DFT results

According to PBE+D3(BJ), a sheet of Ga2TeSe [Cm] (1 layer) (remark: doubtful) has an E_vac − E_CBM of 4.0 eV.
According to GGA-PBEsol, the (10-10) surface of WN [P63mc] (5.0 Å film) has a surface energy of 1.4 J m⁻².
According to GGA-PBEsol, SnCSi4 [P2/c, #13] has an enthalpy of formation of 0.3 eV per atom.
According to GGA-PBEsol, Au2In3Sn [R3m, #160] has a density of electronic states g(E) within roughly 0.4 eV on either side of the Fermi level of 0.362 states/eV per atom.
At the GGA-PBEsol level, ordered ScIn0.5Ga0.5O3 [P-3m1, #164] shows a hole effective mass m_h* harmonically averaged over directions of 0.679 m_0, a modulus of rigidity (Hill average) of 44.17 GPa, an aggregate Young's modulus Y (VRH) of 121.8 GPa, a C11 of 250.6 GPa and a C12 of 210.1 GPa.
At the LDA level, a neutral Al vacancy (site 4 of 4) in ordered AlP0.75Sb0.25 [R3m, #160] (32-atom cell) shows a net spin magnetisation per cell of 1.073 μB and a maximum spin magnetic moment on a single atom of 0.489 μB.
At the GGA-PBE level, zinc silicon nitride (ZnSiN2) [R3m, #160] (remark: doubtful) shows a mean clamped-ion dielectric constant of 6.368.
According to GGA-PBE, the Ca2PI (11-20) surface [R-3m, #166] (4.3 Å film) has a calculated E_gap of 1.6 eV.
At the r2SCAN+D3(BJ) level, Cd3Br4Cl2 [P-1] shows an enthalpy of formation of -1.3 eV per atom.
At the r²SCAN level, SiS2O6 [P21/c] shows a calculated density of 2.855 g/cm³, an avg. NN distance r_NN of 1.569 Å, a cell length a of 4.774 Å, a lattice constant b of 6.583 Å, a c of 8.410 Å and a β angle of the conventional unit cell of 124.1 degrees.
At the PBE0@PBE level, a (010) slab of lanthanum tantalate (LaTaO4) [P2/c, #13] (11.3 Å film) shows an IP of 8.3 eV.
According to rev-vdW-DF2, W2MoS3Se3 [Cm, #8] has a hole effective mass m_h* harmonically averaged over directions of 0.745 m_0.
According to GGA-PBE, the orthorhombic SrCuO2 (001) surface (4.0 Å film) has a calculated E_gap of 0.4 eV. Measurements on bulk SrCuO2 (Cmcm) find a band gap of 1.42 eV (single crystal, 300 K, polarized absorption).
At the PET-OMat-S (machine-learned potential) level, CoNi3 [I4/mmm, #139] shows an enthalpy of formation of 0.0 eV per atom.
According to LDA, the ordered Mg0.5Zn0.5O (010) surface [Pmc21, #26] (17.0 Å film) has an IP of 6.7 eV.
According to GLLB-SC, WSeTe [Pm, #6] has a calculated E_gap of 1.4 eV.